First-principles data

DFT-PBEsol run on LaIr3 (No. 166), +1.6% biaxial strain in the (0001) plane finished: lattice constant a = 5.431 Å, lattice constant c = 26.07 Å, density = 16.06 g/cm³, mean distance to the nearest neighbour = 2.738 Å, shortest distance from Ir to its first shell of neighbours = 2.591 Å, longest distance from Ir to its first shell of neighbours = 2.765 Å; vs experiment: unstrained LaIr3 (rhombohedral PuNi3 type, R-3m): a = 5.32, c = 26.34 Å (hexagonal setting, diffraction)